PBEsol run on BiOBr, sheet finished: ⟨d_NN⟩ = 2.600 Å, height difference Δz between the highest and lowest atoms = 5.657 Å, a = 3.890 Å, average distance from the Bi site to its 4 nearest neighbors = 2.317 Å
PBE run on Co₂NiPtSi₄ (Pm) finished: density of states within about 0.2 eV of the Fermi energy = 0.314 states/eV per atom
GLLB-SC run on cubic Cs₃Sb (Fm3̄m), +2.4% biaxial strain parallel to (110), zero out-of-plane strain finished: calculated minimum direct band gap = 2.459 eV [experiment: unstrained Cs3Sb (alloy, Fd-3m): band gap = 1.6 eV (300 K)]
PET-OMat-S (machine-learned potential) run on Co₄Ge₇Hf₄ (I4/mmm), under biaxial strain of -1% in the (001) plane finished: strain energy per atom = 3.324 meV per atom, mean in-plane normal stress in the tension-positive convention = -3.581 GPa
PET-OMAD-S (machine-learned potential) run on CHfN₂Ta₂ (P3m1) finished: volume = 11.0 A^3/atom
LDA run on OPSbZn (P4/nmm), external pressure of 3 GPa finished: density of states within about 0.2 eV of the Fermi energy = 0.089 states/eV per atom
r2SCAN run on AgPtRu₂ (P3m1), under biaxial strain of -1.5% in the (0001) plane finished: strain perpendicular to the (0001) plane = 1.149 %
MACE-MPA-0 (machine-learned potential) run on C₂Co₃Hf (P6/mmm) finished: lowest zone-center optical phonon frequency (negative if imaginary) = 81.36 cm^-1
HSE06 run on wurtzite AsIn, under biaxial strain of -0.5% in the (0001) plane finished: calculated bandgap energy = 0.53 eV [experiment: AsIn (wurtzite, P63mc): band gap = 0.48 eV (nanostructure, 10 K, polarized photocurrent spectroscopy)]
PBEsol run on LaLuO₃ (C2/m), uniaxial strain ε = +1% along [100] finished: m_e* = 1.18 mₑ
PBEsol run on GeIn₂O₇Si (Cm) finished: a = 6.600 Å, lattice parameter b = 8.770 Å, c = 4.848 Å, crystal density = 5.352 g/cc, ⟨d_NN⟩ = 1.764 Å, interaxial angle β in the conventional cell = 102.0 °
r2SCAN run on O₄ScTlZn (R3m) finished: m_e* = 0.26 mₑ
PBE run on hexagonal close-packed Zn finished: crystal density = 7.088 g/cc, ⟨d_NN⟩ = 2.638 Å, a = 2.638 Å, c = 5.085 Å, average distance from the Zn site to its 12 nearest neighbors = 2.801 Å [experiment: density = 7130 kg/m³ (293 K), a = 2.665, c = 4.947 Å (hcp, 298 K)]
SevenNet-0 (machine-learned potential) run on O₆RuSr₂Zr (C2/m) finished: E_f = -2.53 eV/atom
PET-OMat-S (machine-learned potential) run on Te₈VZr (P422) (remark: without LO-TO splitting) finished: top zone-centre optical mode = 228 cm^-1
PBE+D3(BJ) run on InTe (C2/m) (remark: without LO-TO splitting) finished: top zone-centre optical mode = 183 cm^-1
LDA run on BrCa₂N (R3̄m), under biaxial strain of +2.25% in the (0001) plane finished: strain energy per atom = 9.286 meV per atom, mean in-plane normal stress in the tension-positive convention = 3.319 GPa
SevenNet-l3i5 (machine-learned potential) run on NbO₆Pb₂Ti (P4/mmm) finished: compression modulus = 161 GPa
vdW-DF-cx run on Cl₆HfPb (Pmma) (remark: doubtful: it includes the strain energy of another functional's geometry) finished: E_f = -1.41 eV/atom
LDA run on ITl (P6₃/mmc) finished: volume = 48.7 A^3/atom [experiment: ITl (Pm-3m): volume = 36.99 Å³/atom (diffraction)]
PBE run on H₆Mg₂Os (Fm3̄m), under biaxial strain of +2% in the (111) plane finished: calculated minimum direct band gap = 3.299 eV
PBE+D3(BJ) run on beta-BiI, under biaxial strain of +1.5% in the (001) plane finished: m_e* = 0.16 mₑ [experiment: BiI (C2/m): electron mass = 0.15 m_e (2.6e+18 carriers per cm³, in the basal plane, Shubnikov-de Haas cyclotron mass)]
PBE run on Al₂AsSb (R3m), under biaxial strain of +1% in the (112̄0) plane finished: a = 4.257 Å, c = 20.96 Å, crystal density = 3.825 g/cc, ⟨d_NN⟩ = 2.553 Å, minimum first-shell coordination distance d_min of As = 2.504 Å, maximum distance from As to its first-shell neighbors = 2.577 Å
LDA run on delta-NNb finished: volume = 10.3 A^3/atom [experiment: volume = 10.50 Å³/atom (diffraction)]